We ran HISS on monoclinic Pb$_7$Se$_6$Te (001) in C2/m (9.6 Å thick film) and found that its computed band gap is 1.56 eV.
We ran PBEsol on monoclinic Rh$_2$Y$_5$O$_{12}$ in C2/m and found that its volume is 12.9 Å³/atom.
We ran HSE06 on orthorhombic PdRb$_2$O$_2$ in Cmc2$_1$ and found that its computed widest gap near the Fermi level is 3.076 eV and its computed gap between filled and empty levels is 3.076 eV.
We ran r²SCAN on Sb substituting for Si (SbSi) in orthorhombic UBaSi$_2$O$_8$ in Cmcm (substituted fraction x = 1/4) and found that its computed widest gap near the Fermi level is 0.911 eV and its computed gap between filled and empty levels is 0.895 eV.
We ran r²SCAN+SOC on the (110) surface of LaYAgCu in F-43m (5.1 Å film) and found that its surface energy is 0.90 J/m2.
We ran PET-OMat-S (machine-learned potential) on orthorhombic FeNbGe (010) in Pnma (7.6 Å thick film) and found that its surface energy is 2.13 J/m2.
When trigonal Cd$_2$OS in P3m1 is calculated with HSE06, the computed gap between filled and empty levels is 0.504 eV.
When orthorhombic Pt$_3$Ni$_3$Co$_4$ in Cmmm is calculated with PBEsol+DMFT, the largest lasting moment of a d shell in the paramagnet is 1.287 μB, the largest instantaneous moment of a d shell is 1.796 μB and the mass enhancement of the quasiparticles is 2.740.
Experimentally, Mg0.5Zn0.5Ag (Fm-3m) has a = 6.452 Å (diffraction). We ran r²SCAN on cubic ordered Mg$_{0.5}$Zn$_{0.5}$Ag in Fm$\bar{3}$m and found that its lattice constant a is 6.421 Å.
We ran PBEsol on a neutral In vacancy (VIn) in cubic InZnFe$_6$N$_2$ in Fm$\bar{3}$m (supercell of 40 atoms) and found that its mean outward shift of the defect site's first shell of neighbours is -0.092 Å and its largest shift of a host atom is 0.092 Å.
When tetragonal Pd$_2$CaPAs (100) in I4mm (8.4 Å thick film) is calculated with r²SCAN, the mean distance to the nearest neighbour is 2.476 Å, the distance between the film's outermost nuclei is 6.811 Å and the shortest distance between two atoms is 2.301 Å.
We ran HSE06 on Zn substituting for Cr (ZnCr) (site 2 of 3) in trigonal Cr$_2$Se$_3$ in P$\bar{3}$1c (substituted fraction x = 1/16) and found that its net spin moment of the cell is 44.26 μB and its largest spin moment on one atom is 3.115 μB.
We ran PBEsol on the (10-10) surface of Hf2Mn3Fe in P63/mmc (12.5 Å film) and found that its net moment is 0.64 μB/atom.
We ran r²SCAN on neutral Si on the Sn site (SiSn) in tetragonal SnPdBaSi$_2$ in I4mm (25-atom simulation cell, with respect to the elemental phases) and found that its defect formation energy is -0.05 eV.
When tetragonal NiSrGe$_3$ (100) in I4mm (6.5 Å thick film) is calculated with PBEsol, the surface energy is 0.93 J/m2.
When Y substituting for Nb in B-Nb2O5 in C2/c (25% Y) is calculated with PBEsol, the net spin moment of the cell is 2 μB and the largest spin moment on one atom is 0.813 μB.
We ran DD-r²SCANH on In substituting for Si (InSi) in tetragonal SiS$_2$ in I$\bar{4}$2d (substituted fraction x = 1/16) and found that its net spin moment of the cell is 1 μB and its largest spin moment on one atom is 0.114 μB.
When a neutral Sb vacancy (VSb) in a sheet of SiSbSe$_3$ (30-atom simulation cell, with respect to the elemental phases) is calculated with mBEEF (remark: doubtful: it includes the strain energy of another functional's geometry), the defect formation energy is 1.76 eV.
When triclinic ordered Cs$_{1.5}$Rb$_{0.5}$Li$_2$SiO$_4$ in P1 is calculated with PBEsol, the mean electron mass is 0.44 m_e.
When trigonal ZnBeMgTe$_3$ (11$\bar{2}$0) in P3m1 (4.2 Å thick film) is calculated with r²SCAN, the computed smallest direct gap is 2.591 eV.
We ran HSE06 on a neutral P-on-As antisite (site 2 of 2) in Ga3PAs2 in C2221 (24-atom cell) and found that its computed widest gap near the Fermi level is 1.849 eV and its computed gap between filled and empty levels is 1.849 eV.
When Ru substituting for Ir (4-fold site) in Y2Ir3PdGa4 in C222 (1 in 9) is calculated with HISS, the density of states within about 0.4 eV of the Fermi level is 0.386 states/eV per atom.
When tetragonal AlPd$_{12}$Mg$_3$ in P4/mmm is calculated with r²SCAN, the density of states within about 0.4 eV of the Fermi level is 0.788 states/eV per atom.
When a neutral Pt vacancy (VPt) (site 1 of 4) in tetragonal AuPt$_9$Nb$_2$ in P4/mmm (24-atom simulation cell, with respect to the elemental phases) is calculated with PET-OMAD-S (machine-learned potential), the defect formation energy is 1.37 eV.
We ran r²SCAN+rVV10+SOC on a sheet of monoclinic ordered W$_{0.8}$Mo$_{0.2}$S$_{1.4}$Se$_{0.6}$ in Cm (2-layer-thick film) (remark: doubtful) and found that its electron affinity is 4.27 eV.
We ran PBEsol on monoclinic LaAcS$_4$ (010) in Cm (5.2 Å thick film) and found that its electron affinity is 2.68 eV.
We ran HSE06 on NaLiNb2Se4 in P-3m1 and found that its computed widest gap near the Fermi level is 0.982 eV and its computed gap between filled and empty levels is 0.982 eV.
We ran LDA on the (100) surface of PuCu2Si2 in I4/mmm (5.9 Å film) (remark: not the ground state; doubtful: it includes the strain energy of another functional's geometry) and found that its surface energy is 1.98 J/m2.
When Ir substituting for Ge (IrGe) in tetragonal Hf$_3$Ge$_2$ in P4/mbm (substituted fraction x = 1/12) is calculated with LDA, the density of states within about 0.4 eV of the Fermi level is 0.714 states/eV per atom.
We ran PBEsol+SOC on Ir substituting for Mo in D019 MoCo3 in P63/mmc (1 in 6) and found that its density of states within about 0.4 eV of the Fermi level is 1.111 states/eV per atom, its net spin moment of the cell is 8.167 μB, its largest spin moment on one atom is 0.559 μB and its largest orbital moment on one atom, in size is 0.035 μB.
We ran HSE06 on a neutral Y interstitial in Mg3Y3CuZnGa in P3 (27-atom cell, from the pure elements) (remark: doubtful: it includes the strain energy of another functional's geometry) and found that its defect formation energy is 3.38 eV.
We ran PBEsol on rhombohedral ordered Mg$_{0.5}$Cd$_{0.25}$Zn$_{0.25}$Te (11$\bar{2}$0) in R3m (9.0 Å thick film) and found that its electron affinity is 3.54 eV.